1. LiPd2Zn [Fm-3m]: PBE (remark: doubtful: differences from other cells or methods may come from unequal k-meshes, smearings or other settings; without LO-TO splitting) highest zone-center phonon frequency 384 cm-1
2. Mo2 Se7 Te1 W2 [Cm], (100)-plane biaxial strain: +1.5%, cell clamped out of plane: HSE06@PBE calculated band gap 1.2 eV
3. Na1 Sb2 [C2/m]: LDA volume 31 Å³/atom
4. Al2 Cu1 [P$\bar{3}$m1], biaxially strained by -1% in the (0001) plane: EAM (force field) volume 14 Å³/atom; vs expt.: unstrained Al2 Cu1 (I4/mcm): volume 14.96 Å³/atom (diffraction)
5. C1 N8 Si5 [I$\bar{4}$], under uniaxial strain of -1.5% in the [001] direction: PBEsol mean electron effective mass 0.55 m_e
6. In3GaP4 [P-43m], -3% uniaxial strain along [110], other dimensions held: MACE-MPA-0+D3(BJ) (machine-learned potential) (remark: without LO-TO splitting) highest zone-center phonon frequency 340 cm-1
7. Al2PSb [P3m1]: PET-MAD-S 1.6 (machine-learned potential) formation energy -0.4 eV/atom
8. Hf1 O9 Sn2 Sr3 [P4/mmm]: PBE density 6.508 g/cm³, mean distance to the nearest neighbour 2.226 Å, lattice constant a 4.128 Å, lattice constant c 12.32 Å, mean distance from the Sn site to its 6 nearest neighbours 2.059 Å
9. BiScAl2O6 [R3]: PBEsol mean electron effective mass 0.61 m_e
10. La1 Li1 P2 Pb1 [Pmmm], under uniaxial strain of -0.75% in the [100] direction: PBE lattice constant a 4.050 Å, lattice constant b 4.188 Å, lattice constant c 6.506 Å, density 6.246 g/cm³, mean distance to the nearest neighbour 2.701 Å, shortest distance from La to its first shell of neighbours 3.127 Å
11. 1T-TaS$_{2}$ [P$\bar{3}$m1]: r2SCAN+rVV10 density of states within about 0.2 eV of the Fermi level 0.494 states/eV per atom, mean Fermi velocity 5.396 10⁵ m/s
12. Mg3CuZn2O6 [Cm]: PBEsol volume 12 Å³/atom
13. rutile-type CrO$_{2}$, relaxed from the rutile structure: r²SCAN calculated band gap 0.0 eV
14. Ga1 Mo4 Te8 [F$\bar{4}$3m], biaxially strained by -1% in the (001) plane: PBE net magnetic moment 0.1 μB/atom
15. CaHfLi2Sn4 [P4/mmm]: PET-OMAD-S (machine-learned potential) shear modulus (Hill average) 33.92 GPa, Young's modulus (Hill average) 84.60 GPa, elastic constant C11 87.90 GPa, elastic constant C12 32.45 GPa, elastic constant C13 36.44 GPa, elastic constant C33 121.3 GPa
16. TiO$_{2}$-B: SevenNet-0 (machine-learned potential) volume 12 Å³/atom; vs expt.: TiO2 (P42/mnm): volume 10.39 Å³/atom (diffraction)